First-principles data

Measurements on CaTiO3 (Pnma) find a volume of 11.18 Å³/atom (diffraction). CaTiO3 (calcium titanium oxide) in R-3 was studied in GGA-PBEsol, where its volume per atom equals 12.0 Å³ per atom.